hcp magnesium (P63/mmc, hexagonal), -3% biaxial strain in the (0001) plane / DFT-r2SCAN / theoretical energy gap: 0.0 eV [lab value: unstrained Mg (hex, P63/mmc): band gap = 0 eV (a metal, no gap)]
orthorhombic PtSi (Pnma) / DFT-PBEsol / Debye temperature derived from elastic moduli: 339.6 K
rock-salt sodium fluoride (Fm-3m, cubic) / DFT-PBEsol / unit-cell edge length a: 4.632 Å / crystal density: 2.805 g cm⁻³ / mean NN distance: 2.316 Å / min. Na–1NN distance: 2.316 Å / maximum first-shell bond length around sodium: 2.316 Å [lab value: a = 4.64 Å (341 K, diffraction), density = 2.79 g/cm³ (villiaumite, cubic)]
TaNbRu2 (P4/mmm) / PET-OMAD-S (machine-learned potential) / c44: 66.53 GPa / Poisson's ratio ν_H in the Hill approximation: 0.355 / longitudinal wave speed c_L in a polycrystal: 5.155 km s⁻¹ / polycrystalline shear wave velocity: 2.444 km s⁻¹ / Debye temperature derived from elastic moduli: 327.9 K
Sc3AlN4 (I4/mmm, tetragonal), +1% biaxial strain in the (001) plane, other dimensions held / LAK / directionally averaged hole effective mass (harmonic mean): 0.379 m0
SrCd (Pm-3m), +3.38% shear strain between [001] and [110] / RPBE / near-Fermi-level density of states (DOS, window half-width ≈ 0.2 eV): 0.671 states/eV per atom / average band velocity magnitude at E_F: 5.995 10⁵ m/s / energy difference ΔE with respect to the unstrained lattice: 2.330 meV atom⁻¹ / shear stress σ_s: 0.703 GPa
wurtzite CdTe (P63mc) / DFT-PBEsol / crystal density: 5.821 g cm⁻³ / mean NN distance: 2.811 Å / unit-cell edge length a: 4.585 Å / c-axis lattice parameter: 7.520 Å / mean bond length between the Cd site and its 4 nearest neighbours: 2.812 Å [lab value: density = 5.9 g/cm³ (wurtzite, 300 K), a = 4.6, c = 7.5 Å (wurtzite)]
Zn2SeO (P-4m2) / DFT-PBE (remark: doubtful: the cell and its end members may not have kept one structure) / mixing enthalpy with respect to F-43m ZnSe and F-43m ZnO: 160.4 meV atom⁻¹
CuAu-ordered Ga2PAs (P-4m2, tetragonal), -3% biaxial strain in the (001) plane / DFT-r2SCAN / theoretical lowest direct bandgap: 1.693 eV [lab value: GaP0.5As0.5 (alloy, F-43m): smallest direct gap = 2.04 eV (polycrystal, 1e+17 carriers per cm³, 300 K, electroreflectance)]
AlBPSb (P3m1, trigonal), +2.4% uniaxial strain along [0001] / DFT-PBEsol / Voigt–Reuss–Hill shear modulus: 58.35 GPa / VRH Young's modulus: 141.8 GPa / c11: 178.6 GPa / c12: 45.54 GPa / c13: 24.28 GPa
SrGa2 (P6/mmm) / PBE+rVV10L / near-Fermi-level density of states (DOS, window half-width ≈ 0.2 eV): 0.466 states/eV per atom / average band velocity magnitude at E_F: 5.204 10⁵ m/s
rock-salt lithium iodide / DFT-PBEsol / theoretical energy gap: 4.3 eV [lab value: band gap = 5.9 eV]